## BaAlBO₃F₂ (P6₃/m), at 4 GPa
r²SCAN results
calculated band gap: 7.62 eV
lab value: BaAlBO3F2 (P-62c) at ambient pressure: optical gap 7.52 eV (UV absorption edge)

## Ti₂V₃Rh (R3̄m), in the unit cell of Hf₂V₃Rh
WC results
calculated band gap: 0.00 eV

## BeAg₂SnSe₄ (I4̄2m), under biaxial strain of -1% in the (001) plane
HSE06 results
calculated band gap: 0.76 eV

## W₂B (I4/mcm)
GGA-PBEsol results
calculated band gap: 0.00 eV
lab value: band gap 0 eV (a metal, no gap)

## CBrN (P4/nmm), at 0.5 GPa
LDA results
calculated band gap: 4.81 eV

## S (Cmcm), at 4.5 GPa
HSE06+D3 results
calculated band gap: 1.43 eV
lab value: S (Fddd) at ambient pressure: band gap 2.6 eV (300 K)

## C₆H₄Br₂O₂Se (Pc), at 1.5 GPa
DD-r²SCANH results
calculated band gap: 5.06 eV

## Ba₂ScRuO₆ (Fm3̄m)
PBEsol+DMFT results
remark: not the ground state
calculated band gap: 1.17 eV

## Cd₃S₂Te (Cm), under biaxial strain of +3% in the (001) plane
HSE06 results
calculated band gap: 1.40 eV

## ZnGa₂Se₄ (Fd3̄m), ε_[110] = -1.5%, uniaxial
HSE06 results
calculated band gap: 1.34 eV
lab value: unstrained ZnGa2Se4 (phase not stated): band gap 2.2 eV (298 K, approximate value)

## Nb₈Au (I4/mmm), under biaxial strain of +2% in the (001) plane
HSE12s results
calculated band gap: 0.00 eV

## La2Ru3CoGa4 (P-4m2)
PBEsol+SOC results
calculated band gap: 0.00 eV